Calculated properties

1. 6H-ZnS (P63mc): DFT (PBE) calculated direct gap E_g,dir 2.036 eV; vs experiment: band gap = 3.84 eV (6H)
2. fluorite-type NiSi2, -2% uniaxial deformation along [110]: GFN1-xTB (tight binding) (remark: without LO-TO splitting) maximum zone-center phonon frequency (no LO-TO splitting) 226 cm-1
3. HgZnS2 (#156), at p = 3 GPa: DFT (PBEsol) lowest zone-center optical phonon frequency (negative if imaginary) 29.51 cm-1
4. BiNbO4 (#119), at p = 10 GPa: DFT (r2SCAN) average volume per atom 15 Å³/atom; vs experiment: BiNbO4 (P-1) at ambient pressure: volume = 13.55 Å³/atom (diffraction)
5. Ga4S3Se3 (#10): PBE+D3(BJ) (remark: doubtful) density of states within about 0.2 eV of the Fermi energy 0.173 states/eV per atom
6. MgZnSe2 (#156), +0.8% (0001) biaxial strain: PBE0@PBE calculated direct gap E_g,dir 3.333 eV
7. FeB-type TiSi (Pnma), -2% uniaxial strain along [100]: DFT-LDA a-axis length 6.279 angstrom, b-axis lattice constant 3.624 angstrom, cell parameter along the c axis 4.949 angstrom, density 4.479 g/cm3, mean nearest-neighbour (NN) spacing 2.456 angstrom, shortest Ti nearest-neighbour distance 2.528 angstrom; vs experiment: TiSi (Pnma): a = 6.55, b = 3.64, c = 4.99 Å (published cell of synthetic TiSi, on the paper's own axes); unstrained TiSi (FeB type, Pnma): density = 4.34 g/cm³
8. Mg3Zn5O8 (P3m1), +1% uniaxial strain along [1-100]: HSE06@PBE calculated direct gap E_g,dir 2.897 eV
9. CaMn2Ta2O9 (#36): DFT (r2SCAN) total magnetic moment per atom 0.6 Bohr magnetons per atom
10. PtSe2, nanosheet, uniaxial ΔL/L_0 = +1% along the in-plane direction orthogonal to a shortest lattice vector: PBEsol+SOC lowest zone-center optical phonon frequency (negative if imaginary) 175.6 cm-1
11. Au3Sn (#187): LAK (remark: doubtful: it includes the strain energy of another functional's geometry) formation energy from the elements 0.3 eV/atom
12. Be2Cr (#194): DFT (PBEsol) (remark: doubtful) density of states within about 0.4 eV of the Fermi energy 0.378 states/eV per atom
13. zinc-blende CdTe, -3% uniaxial deformation along [111]: DFT-LDA calculated direct gap E_g,dir 0.601 eV; vs experiment: unstrained CdTe (sphalerite, F-43m): band gap = 1.5 eV (at Γ)
14. Ru3Ni5Ge2Si2 (#156): DFT (r2SCAN) calculated band gap E_g 0.0 eV
15. half-Heusler MgCuSb, -0.75% (001) biaxial strain: WC calculated band gap E_g 0.0 eV
16. vacancy-ordered double perovskite Rb2SnBr6 (Fm-3m): RPBE average volume per atom 42 Å³/atom
17. V4Sn2O9F2 (#12): PBE+U a-axis length 14.49 angstrom, b-axis lattice constant 3.912 angstrom, cell parameter along the c axis 10.26 angstrom, β angle of the conventional unit cell 132.2 deg
18. HfTiTaN3 (P-3m1), P-3m1 order with 0% unlike pairs: DFT (r2SCAN) density of states within about 0.4 eV of the Fermi energy 0.380 states/eV per atom, ΔE relative to the P3m1 configuration 17.80 meV/atom
19. BaSrHf2O6 (#44): HSE06@PBE calculated band gap E_g 5.7 eV
20. Ge2SiC (P3m1), at 12 GPa: DFT (PBE) average volume per atom 16 Å³/atom
21. SnSi2CGe2 (Imm2), +1% biaxial strain in the (001) plane: DFT (PBEsol) E_strained − E_unstrained 1.615 meV/atom, avg. in-plane stress (+ = tension) 1.371 GPa
22. Rb2CrMo3O12 (#166): PBE+U total magnetic moment per atom 0.1 Bohr magnetons per atom
23. VTaSi4 (#12): DFT-LDA (remark: doubtful: the average over energy may be far from the value at the Fermi level itself, and can even change the other way) density of states within about 0.2 eV of the Fermi energy 0.341 states/eV per atom
24. Ni3Sb (#221): DFT (r2SCAN) density of states within about 0.2 eV of the Fermi energy 0.843 states/eV per atom, Fermi-surface average of v_F 2.791 10⁵ m/s